CsKTlSb (space group Amm2) | r2SCAN+rVV10 | calculated direct band gap with SOC 0.34 eV
PbMgO3 (space group R3c) | r2SCAN | calculated direct band gap with SOC 1.37 eV
rhombohedral K<sub>3</sub>CeAc<sub>3</sub>O<sub>8</sub> (space group R-3m, #166) | r2SCAN | calculated direct band gap with SOC 2.35 eV
Bi2ScO4Cl (space group P4/mmm) | r2SCAN | calculated direct band gap with SOC 2.08 eV
monoclinic LiAuBr<sub>4</sub> (space group P2<sub>1</sub>/c, #14) | r2SCAN+rVV10 | calculated direct band gap with SOC 1.18 eV
tetragonal CsTaN<sub>2</sub> (space group I-42d, #122) | r2SCAN | calculated direct band gap with SOC 2.57 eV [experimental value: CsTaN2 (Fd-3m): band gap = 2.2 eV (powder, diffuse reflectance)]
orthorhombic Rb<sub>3</sub>AcO<sub>3</sub> (space group Imma, #74) | r2SCAN+rVV10 | calculated direct band gap with SOC 0.89 eV
trigonal NaCdAcBr<sub>6</sub> (space group P-31c, #163) | r2SCAN+rVV10 | calculated direct band gap with SOC 3.78 eV